Mo2Al3 (I4/mmm), +2.4% biaxial strain in the (001) plane by HSE06 -> calculated VBM–CBM gap 0.00 eV
tetragonal Sn2HfFeMn (I-4m2, tetragonal) by PBEsol -> E_form 0.11 eV per atom
tetragonal CoRh4La2As3 (P-4m2, tetragonal) by MACE-MPA-0 (machine-learned potential) -> lowest q = 0 optical phonon frequency ν_opt (minus sign if imaginary) 65.02 cm⁻¹
tetragonal TiBaO3 (P4mm, tetragonal), under uniaxial strain of +1.2% in the [110] direction by TASK -> calculated E_g (direct) 2.871 eV [experimental value: unstrained TiBaO3 (P4mm): smallest direct gap = 3.05 eV (298 K, optical absorption)]
thortveitite-type Y2Si2O7 by HISS+SOC -> calculated E_g (direct) 7.523 eV
rhombohedral Bi2Se2Te (R3m, rhombohedral), under biaxial strain of +2% in the (0001) plane by GFN1-xTB (tight binding) -> strain energy 4.132 meV per atom, average in-plane stress (σ_xx + σ_yy)/2 (tensile > 0) 1.218 GPa
orthorhombic Ni2PtCo3Mn2 (Pmm2, orthorhombic) by HSE06 (remark: doubtful: it relaxed to a cell whose proportions differ from the given one's by over 8%) -> E_form -0.34 eV per atom
monoclinic BaCs2Ge2Te4 (C2/m, monoclinic), using the Cs2BaSn2Te4 cell parameters by PBEsol -> conduction-band effective mass 0.26 mₑ
monoclinic CrPS3 (C2/m, monoclinic), using the CrPSe3 cell parameters by rev-vdW-DF2 -> mean NN distance 2.290 Å, mean bond length between the S site and its 3 nearest neighbours 2.391 Å
orthorhombic Bi2PtCs2 (Cmcm, orthorhombic) by revTPSS (remark: doubtful) -> harmonic mean of the directional hole effective masses 1.288 mₑ
Ru2Y2O7 pyrochlore, -3% (001) biaxial strain, out-of-plane dimension fixed by PBEsol -> net spin moment 0.06 Bohr magnetons per atom
tetragonal Sn2CaS3 (I4/mmm, tetragonal) by TASK -> conduction-band effective mass 0.24 mₑ
tetragonal ZrRuSr2O6 (P4/mmm, tetragonal) by PBEsol -> E_form -2.61 eV per atom
orthorhombic Cu3Ni2Co2 (Imm2, orthorhombic), under 16 GPa pressure by PBEsol -> maximum distance from Ni to its first-shell neighbors 2.447 Å, volume strain ε_V -6.472 %
NaHS (P21/m), on the lattice of NaHSe by PBEsol -> Θ_D (elastic) 179.1 K
SrTlO6Br (P312) by optB88-vdW -> compression modulus 77 GPa
rhombohedral TlKCl2 (R-3m, rhombohedral) by LDA -> G_H 10.49 GPa, modulus of elasticity (Hill average) 27.95 GPa, elastic stiffness c11 41.19 GPa, elastic stiffness c12 16.31 GPa, elastic stiffness c13 25.11 GPa
zincblende MgSe by MACE-MPA-0+D3(BJ) (machine-learned potential) -> volume 26.1 Å3/atom
rhombohedral Y2InSc4Sb7 (R-3m, rhombohedral), under 4.5 GPa pressure by PBEsol -> volume 24.7 Å3/atom
rhombohedral LaKS2 (R-3m, rhombohedral) by r2SCAN -> volume 29.2 Å3/atom [experimental value: volume = 28.79 Å³/atom (300 K, diffraction)]
orthorhombic Cd5MgS6 (C222, orthorhombic) by PET-MAD-S 1.6 (machine-learned potential) -> G_H 15.83 GPa, modulus of elasticity (Hill average) 43.67 GPa, polycrystalline Poisson's ratio ν (Hill average) 0.380, aggregate compressional wave velocity V_P 4.337 km/s, v_t (polycrystal) 1.911 km/s, Θ_D (elastic) 220.1 K
tetragonal Ni3Co3Fe (I4mm, tetragonal) by HSE06 -> electronic density of states near the Fermi level (within about 0.2 eV) 0.393 states/eV per atom, spin polarisation near the Fermi level -52.79 %, largest on-site spin moment 3.223 μ_B
MgVRh2 (Fm-3m) by r2SCAN -> compression modulus 184 GPa
monoclinic Co2MgO3 (C2/m, monoclinic) by rigid-ion Morse (force field) (remark: without LO-TO splitting) -> maximum zone-center phonon frequency (no LO-TO splitting) 681 cm⁻¹